[DFT-LDA] Ge3Si (space group P63mc), neutral Ge vacancy (next to 1 Ge and 3 Si), 32-atom cell: mean outward shift of the defect site's first shell of neighbours = -0.601 Å, largest shift of a host atom = 2.244 Å
[DFT (PBE)] orthorhombic ordered Hf0.5Zr0.5B2 (space group Immm): density = 8.563 g/cm³, mean distance to the nearest neighbour = 2.059 Å, lattice constant a = 3.157 Å, lattice constant b = 5.469 Å, lattice constant c = 7.030 Å, mean distance from Hf to its 12 nearest neighbours = 2.532 Å
[DFT-LDA] 3R-MoS2 (space group R3m), sheet, 3 layers (remark: doubtful): ionization potential = 5.53 eV [measured: MoS2 (2H monolayer, P63/mmc): ionisation energy 6.02 eV (monolayer, UPS)]
[rSCAN] Y2TaNbO8 (space group C2), Zr substituting for Y (site 2 of 2), 1 in 4: computed widest gap near the Fermi level = 3.279 eV, computed gap between filled and empty levels = 0.435 eV
[r2SCAN+SOC] PbSi7 (space group R3m), (11-20) surface, 3.9 Å film (remark: doubtful: it includes the strain energy of another functional's geometry): surface energy = 0.96 J/m²
[DFT (PBEsol)] orthorhombic HfTiGe2O8 (space group Immm), neutral vacant Ge site, 36-atom cell, from the pure elements: formation energy = 11.14 eV
[PBE0] monoclinic bismuth selenide (space group C2/m): computed band gap = 1.23 eV [measured: Bi2Se3 (tetradymite, R-3m): band gap 0.27 eV (298 K)]
[DFT (PBE)] hexagonal Sr4PtAu3As4 (space group P6_3/mmc), neutral O interstitial, 24-atom cell, from the pure elements: formation energy = -2.26 eV
[DFT (PBEsol)] CoPt2Ni (space group Pmmm): lattice constant a = 2.666 Å, lattice constant b = 3.620 Å, lattice constant c = 5.336 Å
[DFT (PBE)] orthorhombic nickel monosilicide (space group Pnma): formation energy = -0.50 eV per atom [measured: formation enthalpy -20.6 kcal/mol (298 K)]
[PET-OMat-S (machine-learned potential)] trigonal Hf3CN2 (space group P-3m1) (remark: without LO-TO splitting): highest zone-center phonon frequency = 606 cm⁻¹
[DFT (PBE)] silver, thin (001)-oriented layer, about 10 Å thick, with Ir for the outermost Ag (remark: doubtful): density of states within about 0.2 eV of the Fermi level = 0.994 states/eV per atom